Calculated properties

[PBEsol] C8Cr3Hf2Ta3 (P2/m), +4.5% uniaxial strain along [001]: lattice parameter a = 5.327 Å, cell parameter along the b axis = 3.083 Å, lattice parameter c = 10.46 Å, mass density = 11.33 g/cc, mean nearest-neighbor separation = 2.143 Å, shortest bond length from Ta to its first coordination sphere = 2.193 Å
[r2SCAN] GaHgSe2 (I4/mcm): lattice parameter a = 8.046 Å, lattice parameter c = 6.120 Å, mass density = 7.180 g/cc, mean nearest-neighbor separation = 2.581 Å, shortest bond length from Hg to its first coordination sphere = 3.060 Å, longest center-to-vertex distance in the Hg coordination polyhedron = 3.372 Å
[r2SCAN] MoSi4C5 (R3m), -0.5% biaxial strain in the (0001) plane: lattice parameter a = 3.076 Å, lattice parameter c = 39.36 Å, mass density = 4.146 g/cc, mean nearest-neighbor separation = 1.893 Å, shortest bond length from Si to its first coordination sphere = 1.876 Å, longest center-to-vertex distance in the Si coordination polyhedron = 1.913 Å
[r2SCAN] Ag7Cu (Fm-3m): lattice parameter a = 8.106 Å, mass density = 10.21 g/cc, mean nearest-neighbor separation = 2.866 Å, shortest bond length from Ag to its first coordination sphere = 2.866 Å, longest center-to-vertex distance in the Ag coordination polyhedron = 2.866 Å
[r2SCAN] calcium selenite (P2_1/c), +1.5% biaxial strain in the (010) plane: lattice parameter a = 6.497 Å, cell parameter along the b axis = 6.765 Å, lattice parameter c = 8.314 Å, mass density = 3.808 g/cc, mean nearest-neighbor separation = 1.839 Å, shortest bond length from O to its first coordination sphere = 1.702 Å
[HSE06] Hg3Mg2Te5 (I-4m2): lattice parameter a = 4.626 Å, lattice parameter c = 32.41 Å, mass density = 6.168 g/cc, mean nearest-neighbor separation = 2.814 Å, shortest bond length from Te to its first coordination sphere = 2.797 Å, longest center-to-vertex distance in the Te coordination polyhedron = 2.846 Å
[r2SCAN] V4AuAlC2 (P-6m2): lattice parameter a = 2.916 Å, lattice parameter c = 13.16 Å, mass density = 7.740 g/cc, mean nearest-neighbor separation = 2.194 Å
[PBEsol] FePt5 (P4/mmm), spins parallel: lattice parameter a = 2.735 Å, lattice parameter c = 11.61 Å, mass density = 19.71 g/cc, mean nearest-neighbor separation = 2.678 Å
[r²SCAN+D3(BJ)] C6H3F3 (C2/c), at 4.5 GPa: lattice parameter a = 7.398 Å, cell parameter along the b axis = 10.48 Å, lattice parameter c = 6.065 Å, mass density = 2.096 g/cc, mean nearest-neighbor separation = 1.205 Å, shortest bond length from H to its first coordination sphere = 1.073 Å; vs lab value: C6H3F3 (C2/c): a = 7.424, b = 11.59, c = 7.047 Å (single crystal, 233 K, single-crystal X-ray diffraction, on the paper's own axes)
[r2SCAN] B2CaGeO6 (R-3): lattice parameter a = 4.718 Å, lattice parameter c = 15.65 Å, mass density = 3.804 g/cc, mean nearest-neighbor separation = 1.529 Å
[r2SCAN] In3GaAs2Sb2 (Amm2), +1% biaxial strain in the (010) plane: lattice parameter a = 4.438 Å, cell parameter along the b axis = 8.779 Å, lattice parameter c = 12.60 Å, mass density = 5.461 g/cc, mean nearest-neighbor separation = 2.645 Å, shortest bond length from In to its first coordination sphere = 2.653 Å
[r2SCAN] Ag3Al5 (Cm), +2% biaxial strain in the (001) plane: lattice parameter a = 18.26 Å, cell parameter along the b axis = 2.981 Å, lattice parameter c = 4.917 Å, mass density = 5.712 g/cc, mean nearest-neighbor separation = 2.766 Å, shortest bond length from Ag to its first coordination sphere = 2.726 Å
[r2SCAN] Ti8Fe6IrPt (I4/mmm), -2% biaxial strain in the (110) plane: lattice parameter a = 4.152 Å, lattice parameter c = 24.22 Å, mass density = 8.796 g/cc, mean nearest-neighbor separation = 2.540 Å, shortest bond length from Fe to its first coordination sphere = 2.509 Å, longest center-to-vertex distance in the Fe coordination polyhedron = 2.558 Å
[HSE06] BeCd7S6Se2 (P3m1), -1% biaxial strain in the (11-20) plane: lattice parameter a = 4.101 Å, lattice parameter c = 26.86 Å, mass density = 4.812 g/cc, mean nearest-neighbor separation = 2.474 Å, shortest bond length from Cd to its first coordination sphere = 2.527 Å, longest center-to-vertex distance in the Cd coordination polyhedron = 2.636 Å
[r2SCAN] Al2LaO6Y (P4/mmm): lattice parameter a = 3.733 Å, lattice parameter c = 7.466 Å, mass density = 6.027 g/cc, mean nearest-neighbor separation = 2.010 Å
[r2SCAN] MoTaW5 (Fmm2), -4.5% biaxial strain in the (001) plane: lattice parameter a = 3.036 Å, cell parameter along the b axis = 4.308 Å, lattice parameter c = 32.73 Å, mass density = 18.56 g/cc, mean nearest-neighbor separation = 2.635 Å, shortest bond length from Ta to its first coordination sphere = 2.635 Å